First-principles data

GGA-PBEsol run on AuSnSb in F-43m finished: transverse speed of sound in a polycrystal = 1.252 km/s, elastic Debye temperature = 143.8 K
HSE06 hybrid DFT run on NaTiSe4 in P21/c, no. 14, +1% (010) biaxial strain finished: computed smallest direct gap = 1.775 eV, energy relative to the unstrained cell = 0.838 meV/atom, mean in-plane stress, positive in tension = 0.533 GPa
r2SCAN meta-GGA run on Sr3CaO12 in C2, no. 5, applied [010]–[001] shear of +3.6% finished: mean electron effective mass = 1.39 m_e
SevenNet-l3i5 (machine-learned potential) run on Ba2Nb5O9 in P4/mmm, no. 123, +0.75% (100) biaxial strain finished: energy relative to the unstrained cell = 1.687 meV/atom, mean in-plane stress, positive in tension = 2.551 GPa
HSE06 hybrid DFT run on B6NP4As in P3m1, no. 156, P = 5 GPa finished: computed smallest direct gap = 1.140 eV
GGA-PBEsol run on Y3Ni3Cd2N2 in R-3m, no. 166 finished: density of states within about 0.4 eV of the Fermi level = 0.536 states/eV per atom
r2SCAN meta-GGA run on Ti4GaS8 in F-43m finished: density of states within about 0.4 eV of the Fermi level = 0.642 states/eV per atom, shear modulus (Hill average) = 35.72 GPa, Young's modulus (Hill average) = 91.44 GPa, elastic constant C11 = 112.8 GPa, elastic constant C12 = 47.55 GPa, elastic constant C44 = 37.94 GPa
r2SCAN meta-GGA run on La3Ag3Si2Ge in P-62m, no. 189 finished: bulk modulus = 74 GPa
GGA-PBEsol run on Ta6NiAl in Pm-3 finished: bulk modulus = 202 GPa
PET-OMat-S (machine-learned potential) run on RbInS2 in R-3m, no. 166 finished: volume = 26.1 Å³/atom; vs lab value: RbInS2 (C2/c): volume 29.33 Å³/atom (diffraction)
HSE06 hybrid DFT run on RbAuS2O8 in P-1, no. 2 finished: lattice constant a = 4.259 Å, lattice constant b = 5.162 Å, lattice constant c = 8.928 Å, density = 4.216 g/cm³, mean distance to the nearest neighbour = 1.637 Å; vs lab value: a = 4.236, b = 4.975, c = 8.89 Å (single crystal, single-crystal diffraction, on the paper's own axes)
AM05 run on Hf2GaC in R3m, no. 160, P = 2 GPa finished: mean Fermi velocity = 5.824 10⁵ m/s